antifluorite Na2O / revPBE+D3 / cell volume per atom: 14.8 Å^3/atom; vs experiment: volume = 14.25 Å³/atom (diffraction)
cubic fluorite SnO2 / GGA-PBE / arithmetic mean of the Voigt and Reuss shear moduli: 55.47 GPa / Young's modulus (Voigt–Reuss–Hill average): 151.4 GPa / elastic stiffness coefficient c44: 12.00 GPa; vs experiment: SnO2 (P42/mnm): Young's modulus = 263 GPa (298 K); SnO2 (rutile, P42/mnm): shear modulus = 101.8 GPa
ordered In0.75Ga0.25Se [P3m1] / PBE+D3(BJ) / cell volume per atom: 28.0 Å^3/atom
TaMoS4 [P-6m2], -0.75% biaxial strain in the (0001) plane / LDA / DOS within ~0.2 eV of EF: 0.387 states/eV per atom / strain energy: 1.848 meV/atom / avg. in-plane stress (+ = tension): -2.262 GPa